First-principles data

tetragonal GaAl2N3 in I4/mmm, #139, at a pressure of 20 GPa | PBEsol | atomic volume: 8.1 Å3/atom
trigonal W3MoS3Se5 in P3m1, #156 | LDA | atomic volume: 18.7 Å3/atom
monoclinic CdPt2Si2 in C2/m, #12 | rev-vdW-DF2 | atomic volume: 17.3 Å3/atom
Zn6S4SeTe in P3m1 | PET-OMat-S (machine-learned potential) | atomic volume: 22.2 Å3/atom
trigonal Sr2CoZnO2Se2 in P3m1, #156 | HISS (remark: not the ground state) | atomic volume: 20.5 Å3/atom
monoclinic PbCO2Cl in C2/m, #12 | r2SCAN | atomic volume: 16.5 Å3/atom
orthorhombic vanadium disilicide (VSi2) in Fddd, #70, ε_biax = -0.5% in the (100) plane | r²SCAN+rVV10 | atomic volume: 12.4 Å3/atom; vs measured: unstrained VSi2 (P6422): volume = 12.82 Å³/atom (diffraction)
VMoSi3Ge in Cm, +4.5% biaxial strain in the (100) plane | PBEsol | atomic volume: 14.3 Å3/atom